DFT results

Crystal	Space group	Method	Calculated VBM–CBM gap [eV]	experimental value
cubic TaTl3Se4	No. 217	HSEsol	2.70	-
tetragonal Al2CS	No. 122	HSE06	2.52	-
BiZn2VO6	Pnma	DD-RSH-CAM with spin-orbit coupling	5.16	BiZn2VO6 (P-1): band gap = 2.4 eV (powder, diffuse reflectance)
orthorhombic Ga4Se3	No. 58	HSE06	1.09	-